Compound & Symmetry & Case & Method & Result & experiment \\
\hline
Ag$_6$ClF$_2$ & P$\bar{3}$m1 & - & r2SCAN+rVV10, from the optical spectrum & intraband plasma frequency 4.49 eV & - \\
Ti2CF2 & P-3m1 & wavelength: 633, thickness: 10 & PBEsol & lowest principal plasma energy 0.11 eV; reflectivity at 633 nm 43 %; Q$_{LSP}$ (−ε′/ε″) at 633 nm 0.00; L* value 66; color coordinate a* 1; b* 15 & - \\
Nd$_2$Ti$_2$O$_7$ & P$\bar{1}$ & spin-unpolarized & r²SCAN & mean atomic volume 12.4 A^3/atom & Nd2Ti2O7 (P21): volume = 12.26 Å³/atom (293 K, diffraction) \\
ZrSn$_2$S$_6$ & P$\bar{3}$m1 & - & r²SCAN & formation enthalpy -0.93 eV per atom & - \\
Pd2GaAl & Fm-3m & - & r²SCAN & spectral width of the hyperbolic region 0.00 eV; metric chroma (C*) 31; L* value 71; color coordinate a* 29; b* 11; lowest principal plasma energy 8.16 eV & - \\
Nb$_2$CH & P3m1 & - & linear response in PBEsol & electron-phonon mass enhancement parameter λ 0.28 & - \\
Tl$_2$ZnCl$_4$ & P2$_1$/c & - & r2SCAN+rVV10 & calculated E$_g$ 4.33 eV & - \\
Li$_2$BeH$_4$ & Fd$\bar{3}$m & - & r²SCAN & crystal density 0.87 g cm⁻³; decomposition energy ΔE$_d$ (compound minus competing phases) 81 meV atom⁻¹; cohesive energy of the solid 2.60 eV per atom & - \\
Pb(OH)Cl & Pnma & - & r²SCAN & magnetic moment per atom 0.00 Bohr magnetons per atom & - \\
GaSi$_6$SCl & P3m1 & temperature: 300, bands: hse06, carriers: electrons, doping: 19 & strained cells' levels (r2SCAN, without spin-orbit coupling) & CBM deformation potential E$_{def}$ 3.4 eV & - \\
MnBr2 & I-42d & - & r2SCAN+U+rVV10 & formation enthalpy -1.17 eV per atom & MnBr2 (hexagonal, P-3m1): formation enthalpy = -384.9 kJ/mol (298 K) \\
Zn8Al & R-3m & - & a calculation of the electrons' pair interaction (RPA screening on LDA's bands, with Morel-Anderson retardation) & renormalized Coulomb parameter μ* at a phonon frequency of 25 meV 0.08 & - \\
SrPd$_2$Ge$_2$ & I4/mmm & - & r²SCAN & decomposition energy ΔE$_d$ (compound minus competing phases) -30 meV atom⁻¹; D(E$_F$) 0.53 per eV per atom & - \\
SnWO4 & Cc & - & at 0 K, r2SCAN & largest linear electro-optic coefficient at constant strain 29.32 pm/V; maximum clamped electro-optic figure of merit n³r 536.4 pm/V; max. n³r^S/ε (ε parallel to the field) 16.77 pm/V & - \\
Li$_2$AuZn & F$\bar{4}$3m & - & PBEsol & resistivity ρ at 300 K 9.2 μΩ cm & - \\
BaAlSiH & P3m1 & - & r2SCAN's bands fitted to HSE06's (with spin-orbit coupling) & HSE06+SOC band gap of the bands used 1.18 eV & - \\